Formula; Space group; Case; Method; Remark; Cell volume per atom [Å3/atom]; measured
TaW₃GeSi₇; Cm, #8; -; DFT (PBE); -; 14.1; -
Ruddlesden–Popper Sr₄Ti₃O₁₀; -; -; DFT (PBEsol); -; 12.6; -
AlB5N6; Amm2; -; DFT (LDA); -; 9.6; -
ordered LiCl₀.₇₅Br₀.₂₅; C2/m, #12; biaxial ε∥ = +1.2%, (010) plane; DFT (PBE); -; 18.4; -
ordered Ga₀.₅Al₀.₅P; R3m, #160; at p = 1.5 GPa; PET-OMat-S (machine-learned potential); -; 20.5; -
YSc4N5; R-3m; -1% uniaxial strain along [0001]; MACE-MPA-0+D3(BJ) (machine-learned potential); -; 11.8; -
ordered K₀.₅Cs₀.₅Cl₀.₅I₀.₅; P4/mmm, #123; at p = 0.5 GPa; WC; -; 43.6; -
HfSiO₄; P-6m2, #187; biaxial ε∥ = -1.5%, (0001) plane; DFT (PBEsol); -; 22.7; unstrained HfSiO4 (I41/amd): volume 10.73 Å³/atom (diffraction)
KLiS; P63/mmc; -; DFT (r2SCAN); -; 22.7; -
MgLu₂In; Fm-3m, #225; -; DFT (PBEsol); -; 23.8; -
ordered Cd₀.₅Zn₀.₅S; P-4m2, #115; biaxial ε∥ = +0.75%, (001) plane; MACE-MPA-0 (machine-learned potential); -; 23.2; -
thortveitite-type Ca₂As₂O₇; C2/m, #12; -; CHGNet 0.3.0 (machine-learned potential); -; 15.1; -
MgCr₂O₄; Cmc2₁, #36; ε_[001] = -1%, uniaxial; CHGNet 0.3.0 (machine-learned potential); -; 9.8; unstrained MgCr2O4 (Fd-3m): volume 10.33 Å³/atom (diffraction)
Pb₂HfNbO₆; R3m, #160; at p = 9 GPa; DFT (PBE); -; 13.3; -
La2Co2AlAs; P4mm; +1.5% biaxial strain in the (001) plane; PET-OMat-S (machine-learned potential); -; 21.5; -
WSe₃; P-42₁m, #113; -; DFT (PBE); -; 43.6; -
AlVSi2S2; P4mm; -; SevenNet-l3i5 (machine-learned potential); -; 14.6; -
HfTaTe₄; P2/m, #10; -; rev-vdW-DF2; -; 28.1; -
MgZnHg6SeSTe6; R3m; -1.5% biaxial strain in the (0001) plane; PET-OMat-S+D3(BJ) (machine-learned potential); -; 31.1; -
ZrGeSi; C2/c, #15; -; PET-OMat-S (machine-learned potential); -; 17.6; -
ordered Hg₀.₅Zn₀.₅S₀.₅Se₀.₅; P3m1, #156; biaxial ε∥ = +0.5%, (11-20) plane; PET-MAD-S 1.6 (machine-learned potential); -; 24.4; -
LiCr3O8; Pnnm; -; DFT (PBEsol); not the ground state; 11.5; -
WMo2ReS8; Pmm2; -0.75% uniaxial strain along [001]; PBE+D3(BJ); -; 17.1; -
TaMo; Pm-3m; -; PET-MAD-S 1.6 (machine-learned potential); -; 16.8; -